Calculated properties

- zirconium silicon telluride [P4/nmm, No. 129]: rev-vdW-DF2 mean atomic volume 21.7 Å³ per atom; vs measured: volume 21.66 Å³/atom (295 K, diffraction)
- MgZrN2 [R-3m]: r2SCAN mean atomic volume 11.5 Å³ per atom
- ScCrC₂ [P6₃/mmc, No. 194]: r²SCAN+rVV10 mean atomic volume 10.3 Å³ per atom
- NbRuH₆ [Fm3̄m, No. 225]: PBE mean atomic volume 10.8 Å³ per atom